| crystal | symmetry | system | functional | result | lab value |
|---|---|---|---|---|---|
| BePb3S3Se | R3m | - | PET-OMAD-S (machine-learned potential) | volume per atom 27.4 Å³ per atom | - |
| B2 AuMg | - | at 5 GPa | PBEsol | lattice parameter a 3.205 Å; density ρ 11.16 g/cm^3; mean nearest-neighbour (NN) spacing 2.775 Å; d_min(Au–first shell) 2.775 Å; d_max from Au to its first coordination shell 2.775 Å; volume change -4.675 % | AuMg (cP2, Pm-3m) at ambient pressure: a = 3.27 Å |
| Fe₄P | Pm-3m | - | PBEsol | net magnetic moment μ 1.60 Bohr magnetons per atom | - |
| H2NiO2 | C2/m | - | optB86b-vdW+U | max. atomic spin moment ms 1.779 Bohr magnetons | H2NiO2 (beta, brucite type, P-3m1): ordered moment = 2 μB (powder, for Ni, neutron diffraction) |
| GeO₈Si₃ | Cmmm | - | r2SCAN | computed minimum vertical band gap 4.701 eV | - |
| O₄TiW | Pmmm | - | vdW-DF2 | E_form -2.87 eV per atom | - |
| Hf₂InKO₆ | P4/mmm | at 7.5 GPa | PBEsol | computed band gap 0.19 eV | - |
| O₆PbSnSr₂ | P4/mmm | - | PBEsol | density ρ 6.942 g/cm^3; mean nearest-neighbour (NN) spacing 2.218 Å; lattice parameter a 4.147 Å; c-axis length 8.306 Å; mean Pb-site bond distance (CN = 6) 2.096 Å | - |